First-principles data

When FeRh4AgGa2 [P4/mmm] is calculated with DFT (PBEsol), the volume is 13.7 Å³/atom.
When Ag2BeSiTe3S [P1, #1] is calculated with r2SCAN meta-GGA, the volume is 25.6 Å³/atom.
When MoCo4Ta5 [P4/mmm, #123] is calculated with PET-OMat-S (machine-learned potential), the lowest optical phonon at the zone centre (negative if imaginary) is 47.43 cm⁻¹.
We ran MACE-MPA-0 (machine-learned potential) on Co3Fe2Ge [P-3m1, #164] and found that its elastic constant C44 is 81.69 GPa, its Poisson's ratio (Hill average) is 0.306, its longitudinal speed of sound in a polycrystal is 6.267 km/s, its transverse speed of sound in a polycrystal is 3.314 km/s and its elastic Debye temperature is 485.3 K.
We ran WC on BiHg3I3 [Pm, #6] (-4.5% uniaxial strain along [010]) and found that its energy relative to the unstrained cell is 4.540 meV/atom and its uniaxial stress, positive in tension is -0.769 GPa.
When Pd3MoSi2 [P4/mmm, #123] is calculated with r2SCAN meta-GGA, the density of states within about 0.2 eV of the Fermi level is 0.602 states/eV per atom, the shear modulus (Hill average) is 38.71 GPa, the Young's modulus (Hill average) is 109.2 GPa, the elastic constant C11 is 262.2 GPa, the elastic constant C12 is 151.5 GPa and the elastic constant C13 is 190.1 GPa.
When TlWCl6 [F-43m, #216] is calculated with revTPSS (remark: doubtful: it includes the strain energy of another functional's geometry), the energy of formation is -0.86 eV/atom.
When Ir2Ta3 [P4/mmm, #123] is calculated with DFT (PBEsol), the density of states within about 0.2 eV of the Fermi level is 0.835 states/eV per atom.
We ran r2SCAN meta-GGA on SnSr3Te4 [Pmm2, #25] and found that its energy of formation is -1.58 eV/atom.
We ran r²SCAN+rVV10 on In9PdNi5 [P31m, #157] and found that its volume is 17.8 Å³/atom.
Experimentally, PtHf (Pm-3m) has a volume of 16.85 Å³/atom (diffraction). When PtHf [Pmma, #51] is calculated with r2SCAN meta-GGA, the volume is 18.1 Å³/atom.
When CoNi2Zn [P4/mmm] is calculated with DFT (PBEsol), the energy of formation is -0.10 eV/atom.
When rhombohedral S (+2.25% biaxial strain in the (0001) plane) is calculated with r²SCAN+D3(BJ), the mean electron mass is 1.00 m_e.
We ran SCAN+rVV10 on InLaS2 [R-3m, #166] and found that its calculated band gap is 1.76 eV.
We ran DFT (PBEsol) on a sheet of C3NH5I (on the lattice of C3NH5Br) and found that its ionization energy is 6.44 eV.
We ran DFT-LDA on HNiTe2 [Pmn2_1, #31] and found that its density of states within about 0.2 eV of the Fermi level is 0.349 states/eV per atom.
When Y4IrTe3 [Cmmm] (Imma order) is calculated with PET-OMAD-S (machine-learned potential), the volume is 27.2 Å³/atom.
We ran MACE-MPA-0 (machine-learned potential) on Pt5Ni3 [Cmmm] (remark: without LO-TO splitting) and found that its top optical phonon is 208 cm-1.
Measurements on Ti (P63/mmc) find a band gap of 0 eV (a metal, no gap). We ran HSEsol on Ti [P6/mmm, #191] and found that its calculated band gap is 0.00 eV.
When Ag2SiSe3 [Cmc2_1, #36] is calculated with DFT (PBEsol), the mean electron mass is 0.09 m_e.
When TmCsO2 [R-3m, #166] is calculated with MACE-MPA-0 (machine-learned potential), the energy of formation is -2.80 eV/atom.
We ran r2SCAN meta-GGA on BiIn2Cu [R3m, #160] (at 6 GPa) and found that its volume is 22.7 Å³/atom.
We ran DFT (PBEsol) on V8Cr [I4/mmm] (remark: without LO-TO splitting) and found that its top optical phonon is 266 cm-1.
We ran PET-OMat-S+D3(BJ) (machine-learned potential) on AlIn2PAs2 [P3m1, #156] and found that its bulk modulus is 63 GPa.